DFT results

r²SCAN run on W₃ZrC₄ in R-3m, on the lattice of ZrNb3C4 finished: DOS near E_F (about ±0.2 eV) = 0.445 states/eV per atom
PBEsol run on TaSiC₂ in P6₃mc finished: DOS near E_F (about ±0.2 eV) = 0.347 states/eV per atom
LAK run on K2NiF4-type Ca₂GeO₄ in I4/mmm finished: calculated bandgap energy = 4.28 eV
PET-MAD-S 1.6 (machine-learned potential) run on InAgTe₂ in P-4m2 finished: mean atomic volume = 34.0 Å³ per atom; vs lab value: InAgTe2 (I-42d): volume 33.02 Å³/atom (diffraction)
PBE run on VTbB₄ in Pbam finished: mean atomic volume = 10.1 Å³ per atom
SevenNet-l3i5 (machine-learned potential) run on LaTaO4 in Pmn21 finished: ΔE_f = -3.09 eV atom⁻¹
rSCAN run on NbTa₂VO₈ in Cmmm, -3% biaxial strain in the (010) plane finished: net spin moment = 0.26 μ_B/atom
PBEsol run on Au₂Y in P6/mmm, at 3 GPa finished: unit-cell edge length a = 4.650 Å, unit cell dimension c = 3.223 Å, density = 13.28 g/cm^3, mean NN distance = 2.834 Å, mean bond length between the Y site and its 14 nearest neighbours = 3.145 Å